Calculated properties

## ScLaO3 (P6_3/mmc), in the unit cell of YScO3
PBEsol results
calculated direct gap Eg,dir: 3.396 eV
measured: unstrained ScLaO3 (Pnma): band gap = 6.0 eV (onset of optical conductivity)

## Rb2LiMoF6 (Fm-3m)
PBEsol results
largest atomic spin magnetic moment: 2.497 μB

## Nb3N2 (R-3m), +2% biaxial strain parallel to (0001)
PET-MAD-S 1.6 (machine-learned potential) results
V/N: 12.8 Å³ per atom

## Fe3Co2Ni7 (Pmm2)
PBEsol results
formation energy: -0.06 eV per atom

## AlCaLiF6 (LiCAF)
vdW-DF results
V/N: 12.5 Å³ per atom
measured: volume = 11.57 Å³/atom (diffraction)

## Pb2LuNbO6 (Fm-3m)
SCAN results
remark: doubtful
hole effective mass (harmonic mean over directions): 1.655 m0

## CoFeLi2P2 (P-4m2), +1% biaxial strain parallel to (001)
PBE results
remark: doubtful: the average over energy may be far from the value at the Fermi level itself, and can even change the other way
N(E) within ~0.2 eV of EF: 0.245 states/eV per atom

## AuCoNdSi3 (P-6m2)
PBE results
remark: not the ground state
N(E) within ~0.2 eV of EF: 1.119 states/eV per atom
spin polarization near the Fermi level: 49.20 %
largest atomic spin magnetic moment: 3.089 μB

## InGa2Al2N5 (Cm)
HSE06@PBE results
calculated direct gap Eg,dir: 2.882 eV

## α-AlNaO2
PBE results
static εr: 8.8

## cubic NbN
MACE-MPA-0 (machine-learned potential) results
V/N: 11.0 Å³ per atom
measured: volume = 10.52 Å³/atom (diffraction)

## NbTiB2 (P4/mmm)
PET-MAD-S 1.6 (machine-learned potential) results
V/N: 12.0 Å³ per atom

## ordered Hf0.4Ti0.6N (I4/mmm)
PBE results
N(E) within ~0.2 eV of EF: 0.421 states/eV per atom

## ordered GaP0.5Sb0.5 (R-3m)
LDA results
V/N: 19.4 Å³ per atom

## Nb2TiHfC2N2 (P3m1)
PBEsol results
calculated band gap Eg: 0.00 eV

## LiNbO3-type SnMgO3, -2% strain applied along the [0001] axis
PBE results
V/N: 11.7 Å³ per atom

## ZnHgSTe (R3m)
r2SCAN results
V/N: 27.2 Å³ per atom

## NbLi7O6 (R3)
PBEsol results
K0: 98 GPa

## ordered Ge2.5Si0.5N4 (F-43m)
LDA results
hole effective mass (harmonic mean over directions): 0.709 m0

## ordered Hg0.5Zn0.5S (R3m), 6 GPa
PBE results
min. optical phonon freq. at Γ (imag. as negative): 28.19 cm⁻¹

## Mn2YGe2C (P4/mmm), antiferromagnetic order between adjacent (110) planes
r2SCAN results
N(E) within ~0.4 eV of EF: 0.450 states/eV per atom
largest atomic spin magnetic moment: 2.588 μB

## ordered Si1.5Ge0.5C (P3m1), 3 GPa
PBEsol results
N(E) within ~0.4 eV of EF: 0.215 states/eV per atom

## ordered InTe0.5S0.5 (Ima2), +1% strain applied along the [100] axis
r2SCAN results
V/N: 30.0 Å³ per atom

## AlVS4 (P-6m2), on the lattice of CrVS4
PBE+D3(BJ) results
average nearest-neighbor distance: 2.342 Å
average Al-site bond length (6 nearest neighbors): 2.366 Å

## hcp Ru
r2SCAN results
elastic stiffness c13: 187.4 GPa
elastic stiffness c33: 698.8 GPa
elastic stiffness c44: 200.9 GPa
Poisson's ratio (Voigt–Reuss–Hill average): 0.241
longitudinal sound speed in the polycrystalline material: 7.091 km s⁻¹
polycrystalline shear wave velocity: 4.141 km s⁻¹
measured: C13 = 168 GPa, C33 = 626 GPa (single crystal, 295 K, picosecond acoustics), C44 = 182.2 GPa (single crystal, 295 K, picosecond acoustics), Poisson's ratio = 0.25 (hcp), longitudinal speed of sound = 6530 m/s (hcp, 293 K), transverse speed of sound = 3740 m/s (hcp)

## ZnO (F-43m)
PET-MAD-S 1.6 (machine-learned potential) results
V/N: 11.8 Å³ per atom
measured: ZnO (P63mc): volume = 11.90 Å³/atom (293 K, diffraction)

## ZrGa2BaO6 (P4/mmm)
rSCAN results
electron effective mass: 0.68 m0

## VGe2Sb (R3m), -1.6% biaxial strain parallel to (0001)
PBEsol results
lattice parameter a: 3.574 Å
c-axis lattice parameter: 20.38 Å
crystal density: 7.026 g/cc
average nearest-neighbor distance: 2.561 Å
shortest Ge–X distance (X in the first shell): 2.509 Å
longest Ge bond length in the first coordination shell: 2.993 Å

## PdTiSi (F-43m)
PBE+SOC results
Poisson's ratio (Voigt–Reuss–Hill average): 0.328
longitudinal sound speed in the polycrystalline material: 6.080 km s⁻¹
polycrystalline shear wave velocity: 3.078 km s⁻¹
Debye temperature derived from elastic moduli: 400.4 K

## ScLaMgO4 (I4mm)
MACE-MPA-0 (machine-learned potential) results
V/N: 12.6 Å³ per atom

## Co2IrRu (P4/mmm)
PET-OMat-S (machine-learned potential) results
formation energy: 0.09 eV per atom

## SnGeSi2O8 (Cmmm)
PBEsol results
crystal density: 5.575 g/cc
average nearest-neighbor distance: 1.830 Å